First-principles data

r2SCAN meta-GGA run on CdSiO3 (space group Cm) finished: calculated minimum vertical band gap = 0.315 eV [measured: CdSiO3 (P21/c): band gap = 5.1 eV (powder, 10 K, synchrotron UV-VUV luminescence excitation edge)]
DFT (PBE) run on wurtzite AlN finished: calculated minimum vertical band gap = 4.056 eV [measured: band gap = 6.2 eV (wurtzite, 300 K, direct)]
DFT (PBEsol) run on lead zirconium titanium oxide Pb2ZrTiO6 (space group P4/mmm) finished: calculated minimum vertical band gap = 1.647 eV
HSE06@PBE run on paraelectric hexagonal YGaO3 finished: calculated minimum vertical band gap = 4.547 eV
WC run on cadmium mercury bromide CdHgBr4, two-dimensional (2D) nanosheet finished: calculated minimum vertical band gap = 2.570 eV
AM05 run on Sr2HfSnO6 (space group C2/m) finished: calculated minimum vertical band gap = 4.180 eV
PBE0@PBE run on GeSiC2 (space group P-6m2), -0.75% biaxial strain in the (0001) plane finished: calculated minimum vertical band gap = 3.033 eV
PBE0 run on Pb2MgS2Se (space group P-3m1), +3% (0001) biaxial strain finished: calculated minimum vertical band gap = 1.782 eV
DFT (PBE) run on tantalum vanadium oxide TaVO5 (space group I4mm), external pressure of 4 GPa (remark: doubtful: the gap is so narrow that the bands may be crossed or inverted) finished: calculated minimum vertical band gap = 0.145 eV
r2SCAN meta-GGA run on ZrPtS4 (space group P2/m), +1.5% biaxial strain in the (100) plane, other dimensions held finished: calculated minimum vertical band gap = 1.164 eV
PBE0@PBE run on lithium gallium aluminum oxide Li2GaAlO4 (space group C2/m), +2% (001) biaxial strain finished: calculated minimum vertical band gap = 6.943 eV
PBE0@PBE run on Cd8S3Te5 (space group P3m1), -1% uniaxial deformation along [0001] finished: calculated minimum vertical band gap = 1.510 eV
HSE06@PBE run on ZrGeO4 (space group I-4m2), external pressure of 2 GPa finished: calculated minimum vertical band gap = 5.204 eV
DFT (PBE) run on WSeTe (space group P6_3mc) finished: calculated minimum vertical band gap = 1.400 eV
r²SCAN+rVV10 run on Al5InGa2Sb2As6 (space group Pm), +2% [010] uniaxial strain, lateral dimensions fixed finished: calculated minimum vertical band gap = 1.012 eV
DFT (PBEsol) run on lithium calcium antimonide LiCaSb (space group P4/nmm), biaxially strained by +3% in the (001) plane, cell otherwise fixed finished: calculated minimum vertical band gap = 0.884 eV
GW (G₀W₀@PBE) run on titanium tin sulfide TiSnS4 (space group P3m1) finished: calculated minimum vertical band gap = 1.601 eV
optB88-vdW run on zirconium selenide ZrSe2 (space group P-3m1) finished: calculated minimum vertical band gap = 1.092 eV [measured: smallest direct gap = 1.61 eV]
r²SCAN+D4 run on BiTeBr (space group Pnma) finished: calculated minimum vertical band gap = 1.487 eV [measured: BiTeBr (P3m1): smallest direct gap = 0.59 eV (absorption edge)]
DFT (PBE) run on hafnium zirconium oxide HfZrO4 (space group P-4m2), external pressure of 2 GPa finished: calculated minimum vertical band gap = 4.349 eV
r²SCANh run on CdZnSSe (space group Pmm2), -1.6% uniaxial strain along [001] finished: calculated minimum vertical band gap = 1.997 eV [measured: Cd0.5Zn0.5S0.5Se0.5 (wurtzite, P63mc): band gap = 2.43 eV (film, 300 K, optical transmission)]
HSE06@PBE run on Li2HgGeO4 (space group C2221), +3% uniaxial strain along [010] finished: calculated minimum vertical band gap = 2.947 eV
DFT-LDA run on GaB5N4P2 (space group Amm2), external pressure of 3 GPa finished: calculated minimum vertical band gap = 0.603 eV
r²SCAN+rVV10 run on Li5Cl4Br (space group I4/mmm), external pressure of 16 GPa finished: calculated minimum vertical band gap = 6.995 eV